At the EAM (force field) level, Mo5Al [Cmmm, No. 65] (-0.75% (010) biaxial strain) shows a volume per atom of 15.8 Å3/atom.
At the r2SCAN level, orthorhombic BeSiN2 [Pna21] (-1% biaxial strain in the (010) plane) shows a volume per atom of 8.2 Å3/atom. In experiments on unstrained BeSiN2 (Pna21), the volume is 8.36 Å³/atom (diffraction).